Computed values

SevenNet-0 (machine-learned potential) gives Cd<sub>3</sub>Hg<sub>2</sub>SeTe<sub>4</sub> (space group R3m, rhombohedral) an average volume per atom of 35.4 Å³/atom.

Vashishta (force field) gives wurtzite indium monophosphide (space group P6<sub>3</sub>mc, hexagonal) (uniaxial strain ε = +0.75% along [1-100]) an average volume per atom of 25.9 Å³/atom. Experiment gives unstrained InP (F-43m) a volume of 25.03 Å³/atom (diffraction).

rVV10 predicts that In<sub>4</sub>Se<sub>3</sub>S (space group R3m, rhombohedral) (1.5 GPa) has a lowest zone-center optical phonon frequency (negative if imaginary) of 25.11 cm⁻¹.

HSE06 hybrid DFT predicts that Ag<sub>4</sub>CuAu<sub>3</sub>As<sub>4</sub> (space group I-42m, tetragonal) has a formation energy from the elements of 0.12 eV per atom.

r2SCAN meta-GGA predicts that Ba<sub>2</sub>RhPd (space group R3m, rhombohedral) (uniaxial strain ε = +0.75% along [1-100]) (remark: without LO-TO splitting) has a top zone-centre optical mode of 206 cm⁻¹.

r2SCAN+D3(BJ) gives BaS<sub>2</sub> (barium disulfide) (space group Immm, orthorhombic) an average volume per atom of 30.4 Å³/atom. Experimentally, BaS2 (C2/c) has a volume of 29.04 Å³/atom (diffraction).

HSE06 hybrid DFT gives GaSi<sub>5</sub> (space group P-6m2, hexagonal) (using the GaAl<sub>5</sub> cell parameters) a calculated band gap E<sub>g</sub> of 0.00 eV.

DFT (PBEsol) predicts that ZnTe (space group F-43m) (at 4 GPa) (remark: without LO-TO splitting) has a top zone-centre optical mode of 203 cm⁻¹. In experiments on ZnTe (zinc blende, F-43m) at ambient pressure, the highest zone-centre phonon is 177 cm⁻¹ (single crystal, 300 K, off-resonance Raman).

r2SCAN meta-GGA predicts that Ta2MoSi2 (space group P4/mbm) has a density of states within about 0.2 eV of the Fermi energy of 0.516 states/eV per atom.

DFT (PBEsol) predicts that Y<sub>3</sub>AlN (space group Pm-3m, cubic) (remark: without LO-TO splitting) has a top zone-centre optical mode of 434 cm⁻¹.

HSE06 hybrid DFT predicts that Ba<sub>6</sub>SrCa<sub>2</sub>Zn<sub>3</sub> (space group Cmm2, orthorhombic) ((001) in-plane biaxial strain of +3%) (remark: doubtful) has a strain energy of 6.835 meV/atom.

N12 predicts that MgLaCuAu (space group R3m, rhombohedral) (using the MgLaPtAu cell parameters) has a calculated band gap E<sub>g</sub> of 0.00 eV.

HSE06 hybrid DFT predicts that K2NiF4-type rubidium tetrafluorozincate (remark: without LO-TO splitting) has a top zone-centre optical mode of 345 cm⁻¹.

DFT (PBEsol) predicts that LiBeSb (space group P4/nmm, tetragonal) has a bulk modulus of 54 GPa.

DFT-LDA predicts that Ta<sub>7</sub>Cr (space group Cmmm, orthorhombic) has an average volume per atom of 16.5 Å³/atom.

DFT (PBEsol) gives CdHgZn<sub>2</sub>Te<sub>4</sub> (space group P3m1, trigonal) a bulk modulus of 45 GPa.